DFT results

- HfZrCN (space group R3m): PBE DOS within ~0.4 eV of EF 0.231 states/eV per atom
- GaB₅Sb₃As₃ (space group Cm): MACE-MPA-0 (machine-learned potential) G_VRH 41.07 GPa, Young's modulus (Voigt–Reuss–Hill average) 108.7 GPa, highest Γ-point phonon frequency of the simulation cell 497.1 cm⁻¹, formation energy referenced to the Cm phases of GaB₅As₆ and GaB₅Sb₆ 57.25 meV per atom, Poisson's ratio (Hill) 0.323, hardness (Vickers, empirical estimate) 6.201 GPa
- (100) marcasite-type RuSb₂ surface, 15.0 Å film: PW91 theoretical Eg 0.00 eV; vs measured: bulk RuSb2 (orthorhombic marcasite-type, Pnnm): band gap = 0.29 eV (single crystal, electrical resistivity)
- SnBiSbTe4 (space group R3m), neutral Bi-on-Te antisite (next to 3 Bi), 28-atom cell: r²SCAN+rVV10 theoretical maximum bandgap in the neighbourhood of the Fermi energy 0.276 eV, theoretical E_gap (HOMO-LUMO) 0.000 eV
- Ga₂Al₃NP₄ (space group Cm): SevenNet-0 (machine-learned potential) E_form -0.53 eV per atom
- Ga₂AlInO₆ (space group R3): PBE formation energy referenced to the R3̄ phases of GaAlO₃ and GaInO₃ 28.96 meV per atom
- (112̄0) ordered Hf₀.₅Zr₀.₅ surface (space group P6̄m2), 11.1 Å film: PBE workfunction 3.07 eV
- omega-phase Ti: PBEsol DOS within ~0.4 eV of EF 1.147 states/eV per atom
- (110) rock salt SrSe surface (space group Fm3̄m), 8.8 Å film: r2SCAN conduction band minimum below the vacuum level 1.91 eV; vs measured: SrSe (Fm-3m): electron affinity = 1.77 eV (temperature dependence of conductivity and thermionic emission)
- 2H-SiC (space group P63mc): MS2 theoretical minimum direct band gap 4.391 eV; vs measured: SiC (3C, F-43m): smallest direct gap = 6.0 eV (298 K)
- WMoSe4 (space group P-6m2), In substituting for W, 1 in 4: GFN1-xTB (tight binding) (remark: doubtful: it relaxed to a cell whose proportions differ from the given one's by over 8%) theoretical maximum bandgap in the neighbourhood of the Fermi energy 0.367 eV, theoretical E_gap (HOMO-LUMO) 0.000 eV; vs measured: Mo0.5W0.5Se2 (monolayer, P63/mmc): optical gap = 1.57 eV (monolayer, 300 K, photoluminescence)
- ordered Ta₁.₅Nb₀.₅O₅ (space group Amm2), neutral tantalum vacancy (site 1 of 3), 28-atom cell: PBE (remark: doubtful: the cell isn't fully relaxed) total magnetization of the cell 5 Bohr magnetons, maximum spin magnetic moment on a single atom 1.145 Bohr magnetons
- SiPBr (space group C2): r²SCAN+rVV10 theoretical Eg 1.13 eV
- NiPd₂Sb₄ (space group Cm): PBEsol average nearest-neighbor distance around Ni (CN = 8) 2.726 Å, average nearest-neighbor distance around Pd (CN = 8) 2.779 Å
- NaLiHfWO₆ (space group R3): PBE volumetric mass density 6.846 g/cc, average nearest-neighbour interatomic distance 2.004 Å, unit-cell edge length a 5.448 Å, c-axis lattice parameter 13.82 Å, average nearest-neighbor distance around Li (CN = 3) 2.182 Å, average nearest-neighbor distance around Na (CN = 3) 2.317 Å
- pyrite-type PtBi₂, silver-for-platinum substitution, 12.5% Ag: PBE DOS within ~0.4 eV of EF 0.451 states/eV per atom
- Pd2SiGe (space group Pmc21), (010) surface, 6.2 Å film: PBEsol DOS within ~0.2 eV of EF 0.435 states/eV per atom
- HfZr₂Se₆ (space group P3̄m1), niobium-for-zirconium substitution, 12.5% Nb: PBE+D3(BJ) unit-cell edge length a 3.702 Å, c-axis lattice parameter 18.14 Å, doped-site bond distance d_avg, averaged over the 6 nearest neighbours 2.626 Å, per-atom volume change ΔV/V0 -1.673 %
- Mg2ZnO3 (space group P21/m), (100) surface, 15.3 Å film: MACE-MPA-0 (machine-learned potential) E_surf 2.04 J m-2
- NaScAg₂P₂ (space group P6̄2m): PET-MAD-S 1.6 (machine-learned potential) G_VRH 36.16 GPa, Young's modulus (Voigt–Reuss–Hill average) 92.31 GPa, elastic modulus C11 133.0 GPa, elastic modulus C12 51.07 GPa, elastic modulus C13 43.28 GPa, elastic modulus C33 90.67 GPa
- (001) Co₃Ni₂ surface (space group C2/m), 11.6 Å film: r2SCAN workfunction 4.39 eV
- ordered AlP₀.₂As₀.₈ (space group I4̄), neutral aluminum vacancy (next to 4 As), 30-atom cell: LDA (remark: doubtful: the moment doesn't fit the electron count, so bands are partly filled on this k-mesh) total magnetization of the cell 1.296 Bohr magnetons, maximum spin magnetic moment on a single atom 0.202 Bohr magnetons
- Al₃S₄ (space group Fd3̄m), neutral aluminum vacancy (4-fold site), 56-atom cell, Al-rich: PET-MAD-S 1.6 (machine-learned potential) E_form -3.80 eV
- Ti3Si3N8 (space group P-6), Ga substituting for Ti, 1 in 6: PBEsol unit-cell edge length a 8.058 Å, c-axis lattice parameter 3.014 Å, doped-site bond distance d_avg, averaged over the 4 nearest neighbours 1.904 Å, per-atom volume change ΔV/V0 -0.127 %